1. rhombohedral GeC (space group R3̄m, No. 166): GLLB-SC (remark: doubtful) conduction-band effective mass 0.39 m₀
2. MoS₂, 2D sheet: HSE06 EA 3.98 eV
3. cubic K₂NaAlF₆ (space group Fm3̄m, No. 225), +2% equibiaxial strain in (111), other strain components zero: PET-MAD-S 1.6 (machine-learned potential) E(ε) − E(0) 3.844 meV/atom, average in-plane stress (tensile positive) 2.231 GPa
4. orthorhombic SbTaO₄ (space group Cmmm, No. 65): MACE-MPA-0 (machine-learned potential) mean atomic volume 14.1 Å³ per atom; vs observed: SbTaO4 (Pnna): volume 13.37 Å³/atom (diffraction)